Simulation summary

orthorhombic Mo$_2$NiO$_6$ (space group Pbcn) by HSE06 → volume per atom 10.8 Å³ per atom
orthorhombic MgNiY (space group Cmcm) by r2SCAN → volume per atom 21.2 Å³ per atom
high-temperature Ge$_3$Ru$_2$ by r2SCAN → volume per atom 15.3 Å³ per atom [experiment: volume = 14.76 Å³/atom (diffraction)]
monoclinic CaH$_2$O$_2$ (space group C2/c) by r2SCAN+rVV10 → volume per atom 9.5 Å³ per atom [experiment: CaH2O2 (P-3m1): volume = 10.97 Å³/atom (298 K, diffraction)]